Simulation summary

La2Co3Ge [R-3m]
functional: DFT (PBEsol)
lowest zone-center optical phonon frequency (negative if imaginary): 47.29 cm^-1

orthorhombic CaZnSi [Imma]
functional: DFT (PBEsol)
lowest zone-center optical phonon frequency (negative if imaginary): 82.67 cm^-1
λep: 0.391
mean free path le of conduction electrons at 300 K: 9.415 nm

monoclinic Pd2InF8 [C2/m], [010] axis strained uniaxially by +1%
functional: DFT (PBEsol)
lowest zone-center optical phonon frequency (negative if imaginary): 56.84 cm^-1

monoclinic NiPt2Au9 [C2/m], +1.5% equibiaxial strain in (001)
functional: EAM (force field)
lowest zone-center optical phonon frequency (negative if imaginary): 38.73 cm^-1

trigonal Cs6OTe2 [P-3m1]
functional: DFT (r2SCAN)
remark: doubtful: two programs disagree under PBEsol
lowest zone-center optical phonon frequency (negative if imaginary): 19.01 cm^-1

tetragonal CuInTe2 [I-42d]
functional: DFT (PBEsol)
lowest zone-center optical phonon frequency (negative if imaginary): 48.09 cm^-1
lattice thermal conductivity at 300 K, averaged over x, y and z: 8.403 W m⁻¹ K⁻¹
lattice thermal conductivity perpendicular to the c axis at 300 K: 8.517 W m⁻¹ K⁻¹
c-axis κ_lat at 300 K: 8.177 W m⁻¹ K⁻¹
orientation-averaged phonon thermal conductivity at 300 K for isotopically pure material: 8.530 W m⁻¹ K⁻¹
lab value: thermal conductivity = 4.9 W/(m K) (chalcopyrite, 300 K), thermal conductivity = 4.8 W/(m K) (300 K, less the electrons' part)

tetragonal TaCu2 [I4/mmm]
functional: BEEF-vdW
lowest zone-center optical phonon frequency (negative if imaginary): 132.7 cm^-1

hexagonal Mg4IrCuGe2 [P-6m2]
functional: DFT (PBEsol)
lowest zone-center optical phonon frequency (negative if imaginary): 76.68 cm^-1

tetragonal Na2CsNbO4 [I-42m], -3% (001) biaxial strain, out-of-plane dimension fixed
functional: HISS
lowest zone-center optical phonon frequency (negative if imaginary): 96.54 cm^-1

BaSr2Zn3O6 [C2], at 3 GPa
functional: DFT (r2SCAN)
lowest zone-center optical phonon frequency (negative if imaginary): 54.35 cm^-1
average high-frequency dielectric constant: 3.733
static refractive index n(0) averaged over directions: 1.932

rhombohedral Ta2GaC [R-3m]
functional: DFT (PBEsol)
lowest zone-center optical phonon frequency (negative if imaginary): 111.1 cm^-1
phonon-limited basal-plane resistivity at 300 K: 23.26 μΩ-cm
ρc (phonon-limited, 300 K): 26.62 μΩ-cm
λep: 0.599
mean free path le of conduction electrons at 300 K: 5.157 nm

GaVO4 [I-4], at 6 GPa
functional: hybrid DFT (HSE06)
lowest zone-center optical phonon frequency (negative if imaginary): 152.1 cm^-1

orthorhombic CaSn2O5 [Cmcm]
functional: DFT (PBEsol)
lowest zone-center optical phonon frequency (negative if imaginary): 74.26 cm^-1

trigonal ZrGe2O6 [P-31m]
functional: rigid-ion Morse (force field)
lowest zone-center optical phonon frequency (negative if imaginary): 192.4 cm^-1

tetragonal Na2MoF5 [P4/mmm]
functional: DFT (r2SCAN)
remark: not the ground state
lowest zone-center optical phonon frequency (negative if imaginary): -132.6 cm^-1

orthorhombic Sr2MnO3 [Immm], in the unit cell of Sr2CuO3
functional: hybrid DFT (HSE06)
lowest zone-center optical phonon frequency (negative if imaginary): 124.9 cm^-1